First-principles data

Crystal; Space group; Case; Functional; Remark; Result; experiment
rock-salt indium nitride; Fm3̄m; -; r²SCAN; -; volume 12.7 A^3/atom; InN (P63mc): volume 15.39 Å³/atom (diffraction)
Au₂In; Amm2; -; PET-OMat-S (machine-learned potential); -; formation enthalpy -0.11 eV atom⁻¹; -
Sn₃As₅; R3m; at a pressure of 1 GPa; r²SCAN; doubtful; N(E) within ~0.2 eV of E_F 0.277 states/eV per atom; -
Pb₂BiTaO₆; P4/mmm; at a pressure of 6 GPa; r²SCAN; -; N(E) within ~0.2 eV of E_F 0.190 states/eV per atom; -
ferroelectric lithium niobate; R3c; -1% [11̄00] uniaxial strain; r²SCAN; -; "cell parameter a 5.102 Å; unit-cell parameter c 13.92 Å; density ρ 4.666 g/cc; mean nearest-neighbour (NN) spacing 1.908 Å; d_min(O–first shell) 1.873 Å; first-shell O bond distance (max.) 2.252 Å"; unstrained LiNbO3 (R3c): a = 5.147, c = 13.856 Å (hexagonal axes), density 4.64 g/cm³ (298 K)
palladium silicide (Pd₂Si); P6₃/mmc; -; GGA-PBE; -; volume 14.4 A^3/atom; Pd2Si (P-62m): volume 13.94 Å³/atom (diffraction)
hexagonal close-packed zinc; -; -; PET-OMAD-S (machine-learned potential); -; volume 14.2 A^3/atom; volume 15.21 Å³/atom (diffraction)
Co2NiCu; Cm; -; GGA-PBEsol; -; volume 10.7 A^3/atom; -
2H-copper aluminum oxide; -; biaxial ε_∥ = -2.4%, (0001) plane; GGA-PBE; -; volume 9.8 A^3/atom; unstrained CuAlO2 (P63/mmc): volume 9.99 Å³/atom (diffraction)
PdCd3; Pm-3m; -; GGA-PBE; -; formation enthalpy -0.20 eV atom⁻¹; -
YSc₄N₅; R3̄m; -; PET-OMAD-S (machine-learned potential); -; lowest q = 0 optical phonon frequency ν_opt (minus sign if imaginary) 116.5 cm-1; -
Sn₄C₃Ge; P4̄m2; -; r²SCAN; -; lowest q = 0 optical phonon frequency ν_opt (minus sign if imaginary) 59.31 cm-1; -
Ru₂FeNiSi₈; R3m; -; SevenNet-l3i5 (machine-learned potential); -; "C44 51.94 GPa; ν_VRH 0.433; longitudinal sound velocity v_l (polycrystalline) 5.727 km/s; polycrystalline transverse sound velocity 1.974 km/s; Debye characteristic temperature from elastic data 277.8 K"; -
Ga₂CS; R3m; -; PBE+D3(BJ)+SOC; -; directional harmonic mean hole mass ⟨1/m_h*⟩⁻¹ 0.309 m₀; -
NbMoO₅; Amm2; -1.5% [001] uniaxial strain; RPBE; -; "N(E) within ~0.2 eV of E_F 0.260 states/eV per atom; spin polarisation of the electronic states near the Fermi level 35.24 %; max. atomic spin moment m_s 0.549 μ_B"; -
Li2TaNbO6; R3; +1.5% biaxial strain in the (11-20) plane, other dimensions held; HSE06@PBE; -; calculated direct band gap 5.387 eV; -